Calculated properties

According to r2SCAN, WNb₃O₈ (space group Cmmm) (-1% isotropic strain within the (010) plane) has a mean atomic volume of 11.5 Å³ per atom.
According to MEAM (force field), Ni₄Fe₃Mn (space group P2/m) (-0.75% isotropic strain within the (001) plane) has a mean atomic volume of 11.4 Å³ per atom.
According to PET-MAD-S 1.6 (machine-learned potential), wurtzite aluminum phosphide has a mean atomic volume of 20.6 Å³ per atom.
At the PBE+D3(BJ) level, PbGePAs (space group R3m) (at 8 GPa) shows a mean atomic volume of 24.0 Å³ per atom.
At the PET-OMAD-S (machine-learned potential) level, 2H-silicon shows a mean atomic volume of 20.0 Å³ per atom. In the lab, Si (Fd-3m) shows a volume of 20.02 Å³/atom (298 K, diffraction).
According to PET-MAD-S 1.6 (machine-learned potential), BaAs2 (space group P6/mmm) has a mean atomic volume of 28.6 Å³ per atom. As measured, BaAs2 (Pc) has a volume of 28.99 Å³/atom (diffraction).
According to PBE+D3(BJ), La₂Na₂SbCl₅ (space group I4/mmm) (under 6 GPa) has a mean atomic volume of 27.6 Å³ per atom.
At the PBEsol level, Sn₂NiCu₃Ag₂ (space group Pm) (+3% axial strain in the [001] direction) shows a mean atomic volume of 15.2 Å³ per atom.
According to RPBE, MgZnO2 (space group P3m1) (-1% uniaxial strain along [1-100]) has a mean atomic volume of 12.6 Å³ per atom.
At the PET-OMat-S (machine-learned potential) level, WTiHf₄Si₂O₁₆ (space group P-4m2) shows a mean atomic volume of 11.9 Å³ per atom.
At the PBEsol level, Pb₂ZrTiO₆ (PZT 50/50) (space group P4/mmm) shows a mean atomic volume of 13.1 Å³ per atom.
According to PBEsol, cuprite-type silver oxide has a mean atomic volume of 17.3 Å³ per atom. When it is measured, the volume is 17.50 Å³/atom (diffraction).
At the PBE level, SnMg₂SiO₆ (space group R3) shows a mean atomic volume of 10.3 Å³ per atom.
According to PBE, Na2TiWO6 (space group R3) (-1% uniaxial strain along [11-20]) has a mean atomic volume of 11.6 Å³ per atom.
According to PET-OMat-S (machine-learned potential), ZrCe₃O₈ (space group C2/c) (+1.2% isotropic strain within the (010) plane) has a mean atomic volume of 13.5 Å³ per atom.
According to PET-MAD-S 1.6 (machine-learned potential), Al₃P₂As (space group P3m1) (+2.25% isotropic strain within the (10-10) plane) has a mean atomic volume of 22.0 Å³ per atom.